Q: What does DFT-LDA give for a (110) slab of α-molybdenum monoboride (slab thickness = 4.4 Å)?
A: The work function Φ is 5.30 eV.

Task: estimate the DFT-LDA result for a neutral Al interstitial in MoAl12 in Im-3 (26-atom cell).
Answer: density of electronic states g(E) within roughly 0.4 eV on either side of the Fermi level 0.300 states/eV per atom

Q: What does GGA-PBEsol give for a P-on-Ge substitution (P_Ge) in Si₂CGe in #115 (site fraction 1/8)?
A: The density of electronic states g(E) within roughly 0.4 eV on either side of the Fermi level is 0.188 states/eV per atom.

Q: What does HSEsol give for Cd₅ZnSeTe₅ in #156?
A: The calculated maximum bandgap in the neighbourhood of the Fermi energy is 1.183 eV and the calculated occupied-unoccupied gap is 1.183 eV.

Task: estimate the optB86b-vdW result for a 2D sheet of germanium(IV) selenide in #164 (2-layer slab).
Answer: work function Φ 5.72 eV

Q: What does DFT-LDA give for PbSbAsO₆ in #163 (remark: doubtful: it includes the strain energy of another functional's geometry)?
A: The formation energy from the elements is -1.70 eV atom⁻¹.

Q: What does HSE06@PBE give for octalithium plumbate in #148?
A: The calculated maximum bandgap in the neighbourhood of the Fermi energy is 4.083 eV and the calculated occupied-unoccupied gap is 4.083 eV.

Q: What does PET-OMat-S (machine-learned potential) give for a (001) slab of palladium ditelluride in #205 (slab thickness = 10.0 Å)?
A: The surface energy γ is 0.22 J/m^2.

In the lab, W (Im-3m) shows a mean surface energy of 3 J/m².
Task: estimate the spline MEAM (force field) result for a (111) slab of wolfram in #223 (slab thickness = 4.0 Å).
Answer: surface energy γ 3.04 J/m^2

Q: What does DFT-LDA give for a 2D sheet of MgZnCl₄?
A: The conduction band minimum below the vacuum level is 3.24 eV.

Q: What does DFT-LDA give for a (110) slab of RuNiAl₂ in #123 (slab thickness = 8.5 Å) (remark: doubtful: it includes the strain energy of another functional's geometry)?
A: The surface energy γ is 2.29 J/m^2.

Experiment gives CuInSe2 (I-42d) a volume of 24.26 Å³/atom (diffraction).
Task: estimate the PET-OMat-S (machine-learned potential) result for chalcopyrite CuInSe2 in I-42d.
Answer: average volume per atom 25.4 Å^3/atom

Task: estimate the r²SCAN result for a (001) surface slab of manganese monoboride (thickness ≈ 8 Å, Co substituted for the outermost Mn).
Answer: net spin moment 1.02 μ_B/atom

Q: What does PBE+D3(BJ) give for a sheet of TiZrNTe2 in R3m (2 layers) (remark: doubtful)?
A: The work function Φ is 4.37 eV.

Q: What does optB88-vdW give for a (001) slab of Al₂Si₂O₇ in #15 (slab thickness = 8.8 Å) (remark: doubtful: it includes the strain energy of another functional's geometry)?
A: The surface energy γ is 1.64 J/m^2.

Q: What does PET-OMat-S (machine-learned potential) give for a neutral In vacancy defect (Vac_In) (site 1 of 2) in Y₃ScIn₄Al₄N₁₂ in #156 (relative to the pure elements, supercell of 24 atoms)?
A: The ΔEf is 4.00 eV.

When undoped PbF2 (Fm-3m) is measured, the band gap is 5.84 eV (298 K, reflectance).
Q: What does mBJ give for Ba substituting for Pb in PbF2 in Fm-3m (1 in 8)?
A: The calculated maximum bandgap in the neighbourhood of the Fermi energy is 6.074 eV and the calculated occupied-unoccupied gap is 6.074 eV.

Q: What does r²SCAN give for Ti₂N₂O in #9?
A: The shortest nearest-neighbor distance is 1.862 Å.

Task: estimate the GGA-PBEsol result for GaAlO₃ in #155.
Answer: bulk modulus K 232 GPa

Task: estimate the GGA-PBEsol result for FeIrAl₂ in #225.
Answer: net spin moment 0.05 μ_B/atom

Task: estimate the r²SCAN result for the (010) surface of Pt2Mo-type VNi2 in Immm (8.9 Å film) (remark: doubtful: it includes the strain energy of another functional's geometry).
Answer: surface energy γ 3.18 J/m^2

Task: estimate the GGA-PBE result for the (010) surface of GeSi2N4 in P21/m (4.4 Å film).
Answer: ionization potential (IP) 5.86 eV

Task: estimate the PET-MAD-S 1.6 (machine-learned potential) result for LaAlTe3 in I-4m2.
Answer: average volume per atom 37.5 Å^3/atom

Task: estimate the GGA-PBE result for an As-on-Se substitution (As_Se) (site 1 of 4) in a sheet of Sn₂GeS₂Se₄ (with 8.33% arsenic) (remark: doubtful).
Answer: work function Φ 4.74 eV

Measurements on bulk AlP (F-43m) find a band gap of 2.43 eV.
Task: estimate the GGA-PBE result for a (110) slab of zinc-blende aluminum monophosphide (slab thickness = 3.9 Å).
Answer: calculated E_gap 2.29 eV

Task: estimate the GGA-PBE result for a (11-20) slab of CdHgSe₂ in #156 (slab thickness = 8.8 Å).
Answer: surface energy γ 0.16 J/m^2

Task: estimate the PET-OMat-S (machine-learned potential) result for a (0001) slab of Pt₂Si₃ in #194 (slab thickness = 6.0 Å).
Answer: surface energy γ 1.02 J/m^2

Task: estimate the r²SCAN result for a (110) slab of SiGeO₄ in #109 (slab thickness = 6.5 Å).
Answer: conduction band minimum below the vacuum level 5.19 eV

Q: What does GGA-PBEsol give for a Ta-on-Hf substitution (Ta_Hf) in hafnium titanate in #18 (site fraction 1/4)?
A: The net spin magnetic moment per cell is 1 μB and the maximum local spin moment is 0.261 μB.

Task: estimate the r²SCAN result for a Sb-on-Sn substitution (Sb_Sn) in CdSnTe₃ in #160 (with 25% antimony).
Answer: a 4.352 Å, c-axis lattice parameter 28.01 Å, mean distance between the dopant and its 6 nearest neighbours 3.089 Å and volume change per atom 0.070 %

Task: estimate the PBE+D3(BJ) result for a (11-20) slab of Li₂Si in #166 (slab thickness = 8.6 Å).
Answer: work function Φ 3.08 eV

Q: What does PET-MAD-S 1.6 (machine-learned potential) give for In2GaSb2Bi in Imm2?
A: The G_Hill is 22.14 GPa, the aggregate Young's modulus Y (VRH) is 56.18 GPa, the VRH Poisson's ratio is 0.269, the longitudinal wave velocity of the polycrystalline aggregate is 3.383 km s⁻¹, the polycrystalline shear wave velocity is 1.903 km s⁻¹ and the Debye characteristic temperature from elastic data is 194.5 K.